Calculations on PbSnO3 (P4mm) with GGA-PBEsol yield an atomic volume of 13.7 Å³/atom. Measurements on PbSnO3 (Fd-3m) find a volume of 15.39 Å³/atom (diffraction).

With GGA-PBE, we obtain for the potassium niobium oxide KNbO3 (Pm, no. 6) a calculated lowest direct bandgap of 2.798 eV.

Calculations on FeTe (P63/mmc) (on the lattice of MnTe) with GGA-PBE yield a nearest-neighbor distance averaged over all atoms of 2.863 Å and a mean bond length between the Fe site and its 8 nearest neighbours of 2.953 Å.

With PET-OMat-S (machine-learned potential), we obtain for NbW2GeSi5 (Cm) (remark: without LO-TO splitting) a highest Γ-point phonon frequency of 402 1/cm.

Calculations on the tantalum niobium vanadium nitride Ta3NbV2N6 (P321, no. 150) ((0001)-plane biaxial strain: -1.6%) with GGA-PBEsol (remark: doubtful) yield a density of states within about 0.4 eV of the Fermi energy of 0.208 states/eV per atom.

Calculations on Ga2Al2SbAs3 (Cm) with DFT-LDA yield a calculated Eg of 0.33 eV.

Calculations on the copper zirconium phosphide Cu2ZrP2 (P-3m1, no. 164) (+2.4% uniaxial deformation along [0001]) with GGA-PBEsol (remark: doubtful) yield a uniaxial normal stress (compression negative) of 4.455 GPa.

With GGA-PBE, we obtain for the manganese cobalt gallium nitride Mn2CoGaN (P4/mmm, no. 123) (+4.5% [100]/[001] shear strain) a calculated Eg of 0.00 eV.

Calculations on rhombohedral CdTiO3 ((0001)-plane biaxial strain: -1%) with GGA-PBEsol yield a static εr of 20.8. As measured, unstrained CdTiO3 (R-3) has a static permittivity of 27 (powder, in the basal plane, infrared reflectance).

Calculations on the W-Mo compound WMo2 (P-3m1, no. 164) ((0001)-plane biaxial strain: +2.4%) with r²SCAN+rVV10 yield an atomic volume of 16.1 Å³/atom.

Calculations on Ca3Cu2O4Cl2 (I4/mmm, no. 139) (+1.2% uniaxial deformation along [001]) with DFT-LDA yield a density of states within about 0.4 eV of the Fermi energy of 0.141 states/eV per atom.

With GGA-PBEsol, we obtain for MgCdAs2O7 (C2, no. 5) a mean bond length between the Cd site and its 6 nearest neighbours of 2.248 Å.

Calculations on the hafnium zirconium nitride HfZrN2 (Fdd2, no. 43) with GGA-PBE yield a density of states within about 0.4 eV of the Fermi energy of 0.264 states/eV per atom and a relative energy vs. P-6m2 ordering of 0.723 meV/atom.

Calculations on the Pt-Ni compound PtNi5 (P2/m, no. 10) with MEAM (force field) yield a bulk elastic modulus of 200 GPa.

With GGA-PBE, we obtain for the strontium boride SrB6 (Pm-3m, no. 221) (in the LaB6 lattice) a nearest-neighbor distance averaged over all atoms of 1.878 Å and a mean bond length between the Sr site and its 24 nearest neighbours of 3.055 Å.

With GGA-PBEsol, we obtain for a sheet of hafnium zirconium sulfide HfZrS4 (+1.6% uniaxial strain along the shortest lattice vector) a CBM depth below vacuum of 5.29 eV.

Calculations on SC16 GaAs (Pa-3) (at 3 GPa) with r²SCAN yield a cell parameter a of 6.869 Å, a theoretical density of 5.929 g/cm^3, a nearest-neighbor distance averaged over all atoms of 2.402 Å, a shortest bond length from As to its first coordination sphere of 2.402 Å, a first-shell As bond distance (max.) of 2.475 Å and a volumetric strain of -3.980 %. In the lab, GaAs (cubic, F-43m) at ambient pressure shows a density of 5.32 g/cm³ (298 K).

With GGA-PBEsol, we obtain for the indium gallium aluminum arsenide InGa3Al3As7 (Cm, no. 8) (in the InGa3Al3P7 lattice) a calculated Eg of 1.00 eV.

Calculations on CsNiAs2Te7 (C2, no. 5) with MACE-MPA-0 (machine-learned potential) (remark: doubtful: it relaxed to a cell whose proportions differ from the given one's by over 8%) yield a bulk elastic modulus of 14 GPa.

Calculations on HfZrRe2Si2 (Amm2) with GGA-PBEsol (remark: doubtful: it includes the strain energy of another functional's geometry) yield a ΔHf of -0.84 eV atom⁻¹.

Calculations on the hafnium zirconium oxide HfZr3O8 (P1, no. 1) ((001)-plane biaxial strain: -1.5%) with GGA-PBE yield a cell parameter a of 5.102 Å, a b-axis lattice constant of 5.152 Å, a c-axis lattice parameter of 5.434 Å, a theoretical density of 6.830 g/cm^3, a nearest-neighbor distance averaged over all atoms of 2.069 Å and a shortest bond length from Zr to its first coordination sphere of 2.032 Å.

Calculations on Fe2Pt3Ni3 (Cmmm) with MACE-MPA-0 (machine-learned potential) yield a Hill-averaged shear modulus GH of 94.70 GPa and an E_VRH of 247.8 GPa.

Calculations on Zr2NbSiO8 (Cmmm) with MACE-MPA-0 (machine-learned potential) yield a bulk elastic modulus of 200 GPa.

With PBE+D3(BJ), we obtain for Rb2Cs2PI (R-3m) an atomic volume of 52.9 Å³/atom.